| crystal | symmetry | system | method | remark | result | experiment |
|---|---|---|---|---|---|---|
| V-Sn compound VSn2 | P6_422, #181 | +3.6% strain along the [0001] axis, no transverse cell relaxation | GGA-PBEsol | - | density of states within about 0.2 eV of the Fermi level 0.651 states/eV per atom; spin polarisation near the Fermi level 21.55 %; largest spin moment on one atom 0.738 μB; energy relative to the unstrained cell 14.13 meV/atom; uniaxial stress, positive in tension 6.605 GPa | - |
| Hf-Pd compound Hf2Pd | I4/mmm, #139 | - | GGA-PBEsol | - | density of states within about 0.2 eV of the Fermi level 0.639 states/eV per atom; mean Fermi velocity 4.576 10⁵ m/s | - |
| Ru-Cu-Al compound Ru2CuAl6 | C2/m, #12 | at 2.5 GPa | GGA-PBE | - | density of states within about 0.2 eV of the Fermi level 0.217 states/eV per atom | - |
| lead beryllium germanide (PbBe2Ge2) | P4/nmm, #129 | - | GGA-PBEsol | doubtful | density of states within about 0.2 eV of the Fermi level 0.221 states/eV per atom | - |
| Mn-Sn compound MnSn | P4/mmm, #123 | - | GGA-PBE | - | density of states within about 0.2 eV of the Fermi level 0.747 states/eV per atom; mean Fermi velocity 4.961 10⁵ m/s; spin polarisation near the Fermi level -27.17 %; largest spin moment on one atom 3.349 μB | - |
| Sr-Hg compound SrHg | Cmcm, #63 | using the SrPb cell parameters | WC | - | density of states within about 0.2 eV of the Fermi level 0.890 states/eV per atom; mean Fermi velocity 3.603 10⁵ m/s | - |
| nickel tantalum silicide (Ni2TaSi) | P4mm, #99 | - | PW91 | - | density of states within about 0.2 eV of the Fermi level 0.746 states/eV per atom; mean Fermi velocity 3.496 10⁵ m/s | - |
| Zr-Cd compound ZrCd2 | I4/mmm, #139 | -3% biaxial strain parallel to (001) | revTPSS | - | density of states within about 0.2 eV of the Fermi level 0.653 states/eV per atom; mean Fermi velocity 5.679 10⁵ m/s | - |
| zinc-blende tantalum(IV) carbide | - | - | GGA-PBE | - | density of states within about 0.2 eV of the Fermi level 0.363 states/eV per atom; mean Fermi velocity 6.882 10⁵ m/s | - |
| TiReSe3Te | P3m1, #156 | at 6 GPa | vdW-DF | - | density of states within about 0.2 eV of the Fermi level 0.720 states/eV per atom | - |
| Si2CGe | P-4m2 | +2% uniaxial strain along [110], other dimensions held | r2SCAN meta-GGA | doubtful | density of states within about 0.2 eV of the Fermi level 0.023 states/eV per atom; energy relative to the unstrained cell 4.235 meV/atom | - |
| tellurium | Pm-3m, #221 | shear strain of +4.5% between the [110] and [001] directions | r2SCAN+D3(BJ) | doubtful: the differences between the cells may be largely numerical noise or rounding | density of states within about 0.2 eV of the Fermi level 0.554 states/eV per atom | - |
| tetragonal perovskite monostrontium ruthenate | I4/mcm, #140 | +1% biaxial strain parallel to (001) | GGA-PBE | - | density of states within about 0.2 eV of the Fermi level 0.455 states/eV per atom; spin polarisation near the Fermi level -34.90 %; largest spin moment on one atom 1.308 μB; energy relative to the unstrained cell 1.958 meV/atom; mean in-plane stress, positive in tension 2.662 GPa | unstrained SrRuO3 (Pnma): ordered moment = 1.4 μB (for Ru, neutron powder diffraction) |
| Fe2SSe | P-6m2 | - | DFT-LDA | - | density of states within about 0.2 eV of the Fermi level 0.943 states/eV per atom; mean Fermi velocity 2.681 10⁵ m/s | - |
| TiTaC2 | R-3m | +1.6% uniaxial strain along [1-100] | GGA-PBEsol | - | density of states within about 0.2 eV of the Fermi level 0.297 states/eV per atom; energy relative to the unstrained cell 3.983 meV/atom; uniaxial stress, positive in tension 7.742 GPa | - |
| ruthenium diboride | Fddd, #70 | - | r2SCAN+D3(BJ)-ATM+SOC | doubtful | density of states within about 0.2 eV of the Fermi level 0.066 states/eV per atom | - |
| titanium disulphide | P-3m1, #164 | - | PBE+D3(BJ) | - | density of states within about 0.2 eV of the Fermi level 0.179 states/eV per atom; mean Fermi velocity 3.311 10⁵ m/s; shear modulus (Hill average) 36.73 GPa; Young's modulus (Hill average) 87.78 GPa; elastic constant C11 148.9 GPa; elastic constant C12 29.17 GPa | - |
| Al-Cu compound Al2Cu | I4/mmm, #139 | at 3 GPa | GGA-PBE | - | density of states within about 0.2 eV of the Fermi level 0.363 states/eV per atom | - |
| Ga2NP | P3m1 | +2% biaxial strain in the (0001) plane, other dimensions held | SCAN | - | density of states within about 0.2 eV of the Fermi level 0.068 states/eV per atom | - |
| Ni2Cu | I4/mmm | - | GGA-PBE | - | density of states within about 0.2 eV of the Fermi level 1.431 states/eV per atom; mean Fermi velocity 2.211 10⁵ m/s; spin polarisation near the Fermi level -69.65 %; largest spin moment on one atom 0.459 μB | - |
| NaPt3B | P6/mmm | - | GGA-PBE | - | density of states within about 0.2 eV of the Fermi level 0.304 states/eV per atom | - |
| Mn-Co-Pd-Fe compound MnCoPd3Fe3 | Pmm2, #25 | - | GGA-PBEsol | - | density of states within about 0.2 eV of the Fermi level 0.918 states/eV per atom; spin polarisation near the Fermi level -65.60 %; largest spin moment on one atom 3.605 μB | - |
| tin ruthenium tantalum oxide (Sn2RuTaO6) | Fm-3m, #225 | - | WC | - | density of states within about 0.2 eV of the Fermi level 0.411 states/eV per atom; spin polarisation near the Fermi level -20.38 %; largest spin moment on one atom 0.355 μB | - |
| TiSSe | - | 2D slab, biaxial in-plane strain ε = +1% | GGA-PBEsol | - | density of states within about 0.2 eV of the Fermi level 0.243 states/eV per atom; energy relative to the unstrained cell 0.679 meV/atom; mean in-plane stress, positive in tension 0.752 N/m | - |
| In2NAs | R3m | - | LAK | - | density of states within about 0.2 eV of the Fermi level 0.154 states/eV per atom; mean Fermi velocity 3.597 10⁵ m/s | - |
| KSn2SbF2 | P-6m2, #187 | at 2 GPa | LAK | - | density of states within about 0.2 eV of the Fermi level 0.117 states/eV per atom | - |
| MnFeGaAs | P21 | +2.25% biaxial strain in the (010) plane, other dimensions held | GGA-PBE | - | density of states within about 0.2 eV of the Fermi level 0.656 states/eV per atom; spin polarisation near the Fermi level -53.98 %; largest spin moment on one atom 1.993 μB | - |
| palladium nickel silicide (PdNiSi2) | Pmn2_1, #31 | -3% (100) biaxial strain, out-of-plane dimension fixed | vdW-DF-C09 | - | density of states within about 0.2 eV of the Fermi level 0.232 states/eV per atom | - |
| ZrSi4C3Ge2 | R3m, #160 | - | DFT-LDA | - | density of states within about 0.2 eV of the Fermi level 0.304 states/eV per atom | - |
| CoIr2Si6 | I4/mmm | - | PW91 | - | density of states within about 0.2 eV of the Fermi level 0.350 states/eV per atom | - |
| Pt-In-Ga compound Pt2In3Ga | P-4m2, #115 | at 4.5 GPa | GGA-PBE | - | density of states within about 0.2 eV of the Fermi level 0.389 states/eV per atom | - |
| Zn3InPAs2 | P-6m2 | - | GGA-PBEsol | - | density of states within about 0.2 eV of the Fermi level 0.436 states/eV per atom | - |